Calculated properties

compound	symmetry	case	method	remark	result	experiment
V₂Mn₂O₇(110) surface	C2/m	film 10.0 angstroms in thickness	PBEsol	-	ionization potential 5.35 eV	V2Mn2O7 (phase not stated): ionisation energy = 5.5 eV (film, n-type, undoped, UPS)
CrPS₄	C2/m	sheet, 1 ML	LDA	-	largest atomic spin magnetic moment 3.116 Bohr magnetons	-
ReSTe	P6₃mc	sheet, 2 monolayers	PBE+rVV10L	doubtful	work function Φ 3.87 eV	-
WC-type ZrS(112̄0) surface	-	film 6.9 angstroms in thickness	PBE	-	mean nearest-neighbour (NN) spacing 2.580 Å; slab thickness between the outermost nuclei 5.325 Å; shortest interatomic distance 2.556 Å	-
ordered MoSSe₀.₅Te₀.₅	P3m1	neutral Mo vacancy (next to 3 S and 3 Se), 24-atom simulation cell	B3LYP	doubtful: the moment doesn't fit the electron count, so bands are partly filled on this k-mesh	cell spin magnetic moment 1.5 Bohr magnetons; largest atomic spin magnetic moment 0.276 Bohr magnetons	-
delafossite CoPdO₂(112̄0) surface	R3̄m	film 8.4 angstroms in thickness	LDA	-	surface energy per unit area 2.06 J/m2	-
AlIn₂N₃	P3m1	neutral In on the Al site (site 2 of 2), 36-atom simulation cell	HSE06@PBE	-	calculated largest Eg near the Fermi energy 1.114 eV; calculated highest occupied to lowest unoccupied eigenvalue gap 1.114 eV	-
In6P5As	C222	Ga substituting for In (next to 1 As and 3 P), 1 in 12	r2SCAN+D3(BJ)-ATM	-	substitutional energy -0.12 eV	-
hexagonal diamond Sn(0001) surface	-	film thickness: 11.6 Å, termination: H	PBE	-	work function Φ 4.54 eV	-
BaSi2	Pnma	P substituting for Si (site 3 of 3), 1 in 16	PBEsol	-	cell parameter a 8.828 Å; b-axis length 6.633 Å; lattice parameter c 11.40 Å; doped-site bond distance d_avg, averaged over the 3 nearest neighbours 2.338 Å; ΔV/V (per-atom volumes) -0.787 %	-
TaS₂	R3̄m	sheet, 2 monolayers	r2SCAN+rVV10	-	work function Φ 5.14 eV	TaS2 (P63/mmc): work function = 5.6 eV
AsP	-	(11-20) film, about 9 Å thick	r2SCAN	-	calculated min. direct gap 0.311 eV	-
Mg5Zn2O7	C2/m	Cu substituting for Mg (site 1 of 3), 20% Cu	PBE+U+D3	-	cell spin magnetic moment 1 Bohr magnetons; largest atomic spin magnetic moment 0.678 Bohr magnetons	-
beta-Sn3N4	P63/m	(0001) surface, 5.2 Å film	HSE06	-	calculated energy gap 0.95 eV	bulk Sn3N4 (Fd-3m): band gap = 1.6 eV (powder, soft X-ray absorption and emission spectroscopy)
BN	P-6m2	sheet, 4 layers	LDA	doubtful	ionization potential 6.22 eV	-
KSrNbPO6	F-43m	Ta substituting for Nb, 1 in 4	PBEsol	-	substitutional energy 0.00 eV	-
ordered Zr₀.₅Ti₀.₅O₂(100) surface	Pmn2₁	film 7.8 angstroms in thickness	PBEsol	-	electron affinity χ 3.52 eV	-
Sc₃B₅As₇P	Pm	-	PBEsol	-	cell volume per atom 16.3 A^3/atom	-
VScSi₄(110) surface	F222	film 4.1 angstroms in thickness	r2SCAN	-	N(E) within ~0.2 eV of EF 0.487 states/eV per atom	-
TaZr₂HfS₈	-	Zr-site Lu (site 1 of 2) in a sheet, 1 in every 4 substituted	r2SCAN	-	work function Φ 5.31 eV	-
CuAu-type InMg(110) surface	-	film 14.0 angstroms in thickness	PBEsol	-	N(E) within ~0.2 eV of EF 0.466 states/eV per atom	-
Ge₅Si₂C(112̄0) surface	P3m1	film 7.5 angstroms in thickness	PBE	-	ionization potential 4.46 eV	-
InS	C2/m	sheet, 1 ML	HSE06@PBE	-	ionization potential 6.22 eV	-
AlH3	Pnnm	(100) surface, 8.1 Å film	LDA	doubtful: it includes the strain energy of another functional's geometry	surface energy per unit area 0.81 J/m2	-
PtTiSi₂(010) surface	Pmn2₁	film 11.3 angstroms in thickness	PBE	-	N(E) within ~0.2 eV of EF 0.757 states/eV per atom	-
TiZrCS	R3m	-	vdW-DF-cx	-	calculated energy gap 0.00 eV	-
Li3AlGa2O6	C2/m	-	PBE+D3	-	cell volume per atom 8.3 A^3/atom	-
ordered Sn₀.₂₅Si₀.₂₅Ge₀.₅(112̄0) surface	P3m1	film thickness: 6.2 Å, termination: H	PBEsol	-	z_max − z_min of the non-H nuclei in the slab 4.275 Å; closest contact distance among atoms other than hydrogen 2.399 Å	-
MgCdZn2Te4	Cm	-	MACE-MPA-0 (machine-learned potential)	without LO-TO splitting	highest optical phonon frequency at Γ 241 1/cm	-
SbBr₃	C2/m	sheet, 2 monolayers	PBE+D3(BJ)	-	ionization potential 6.61 eV	-
beta-Ga₂O₃(100) surface	C2/m	film 6.1 angstroms in thickness	PBEsol	-	calculated min. direct gap 1.998 eV	bulk Ga2O3 (β, monoclinic, C2/m): smallest direct gap = 4.76 eV
SnGe	F-43m	(110) surface, 10.8 Å film, hydrogen-capped	vdW-DF-cx	-	calculated energy gap 0.47 eV	-